Simulation summary

Calculations on Sc$_2$CoSi$_2$ (#12) with r2SCAN (remark: the magnetic order is undecided) yield a net spin moment of 0.1 Bohr magnetons per atom. Calculations on Ba$_2$AgTeO$_6$ (#87) with r2SCAN yield a density ρ of 6.84 g cm⁻³, a decomposition energy ΔE$_d$ (compound minus competing phases) of -7 meV/atom and a cohesive energy per atom of 4.50 eV/atom. Measurements on Th2N2S (P-3m1) find a density of 9.04 g/cm³ (Ce2O2S type, X-ray density, X-ray diffraction). Calculations on Th$_2$N$_2$S (#164) with r2SCAN+rVV10 yield a density ρ of 9.04 g cm⁻³, a decomposition energy ΔE$_d$ (compound minus competing phases) of -284 meV/atom and a cohesive energy per atom of 7.39 eV/atom. Calculations on Mg2HgS3 (Cmc21) (temperature: 300) with Boltzmann equation in r2SCAN+rVV10 yield a lattice thermal conductivity (κ$_{xx}$ + κ$_{yy}$ + κ$_{zz}$)/3 at room temperature (r2SCAN, BTE) of 2.30 W/(m K), a lattice thermal conductivity along the least conductive direction at room temperature (dispersion-corrected r2SCAN) of 1.91 W/(m K), a lattice thermal conductivity anisotropy ratio κ$_{max}$/κ$_{min}$ at room temperature (BTE, r2SCAN) of 1.53, a r2SCAN BTE mode-averaged phonon linewidth normalized by frequency at room temperature of 2.63 % and a r2SCAN BTE coherent share of κ$_{lat}$ at room temperature of 7.67 %. With evGW0 from r2SCAN, we obtain for PbTe$_3$ (#11) an evGW0 direct band gap of 0.73 eV. Calculations on Ag2MgGeS4 (Pc) (temperature: 300) with Boltzmann equation in r2SCAN yield a lattice thermal conductivity (κ$_{xx}$ + κ$_{yy}$ + κ$_{zz}$)/3 at room temperature (r2SCAN, BTE) of 0.60 W/(m K), a 300 K lattice thermal conductivity (LTC) in the lowest-κ direction from r2SCAN Boltzmann transport calculations of 0.55 W/(m K), a lattice thermal conductivity anisotropy ratio κ$_{max}$/κ$_{min}$ at room temperature (BTE, r2SCAN) of 1.19, a r2SCAN BTE mode-averaged phonon linewidth normalized by frequency at room temperature of 5.17 % and a r2SCAN BTE coherent share of κ$_{lat}$ at room temperature of 27.47 %. With r2SCAN+rVV10, we obtain for the (10-10) surface of Hf2GaC (P63/mmc) a workfunction of 3.9 eV. With strained cells' levels (r2SCAN, without spin-orbit coupling), we obtain for Ga$_2$SnTe (#122) an electron deformation potential of 7.1 eV. Calculations on SrCuGe (#187) with r2SCAN yield an rms Fermi velocity of 5.85 10⁵ m/s, an a-axis plasma frequency of 5.58 eV, an intraband plasma frequency for b-axis polarisation of 5.58 eV and a plasma frequency along the c axis of 2.18 eV. With strained cells' stresses (r2SCAN+rVV10), we obtain for CaHgCd$_2$Se$_4$ (#121) a longitudinal elastic constant c$_l$ (input to AMSET) of 60 GPa. Calculations on CdGaSbS (#160) (temperature: 300, mass of: S, mass: 121.8) with Boltzmann equation in r2SCAN, with S's mass set to 121.8 yield a relative coherence contribution to the lattice thermal conductivity at room temperature (BTE, r2SCAN, one element's mass changed) of 0.68 %, a four-phonon contribution to the total scattering rate of heat-carrying phonons at room temperature with one element's mass modified (BTE, r2SCAN) of 15.7 %, a κ-weighted median phonon MFP at room temperature with mass substitution on one element (Boltzmann transport, r2SCAN meta-GGA) of 64.8 nm, a lattice thermal conductivity along the a axis at room temperature from the Boltzmann transport equation in r2SCAN with the atomic mass of one element changed of 8.36 W/(m K), a b-axis lattice thermal conductivity at room temperature (BTE, r2SCAN) with the atomic mass of one element changed of 8.36 W/(m K) and a κ$_{ph}$ ∥ c (300 K, phonon BTE, DFT-r2SCAN, modified mass for one element) of 7.17 W/(m K). As measured, NaO (P-62m) has a highest zone-centre phonon of 793 cm⁻¹ (powder, Raman spectroscopy). With a learned potential, harmonic, on a structure that the potential relaxed and DFT didn't, we obtain for sodium peroxide (#221) a lowest Γ-point optical phonon frequency from a machine-learned potential (negative if imaginary) of 253 cm^-1, a ML-potential frequency of the top Gamma-point phonon excluding the LO shift of 253 cm^-1, a MLIP-predicted frequency of the softest cell-doubling mode (negative for an unstable mode) of 135 cm^-1, a most negative phonon frequency (MLIP, 0 if no imaginary modes) of -205 cm^-1 and a phonon ω$_{max}$ (MLIP) of 292 cm^-1.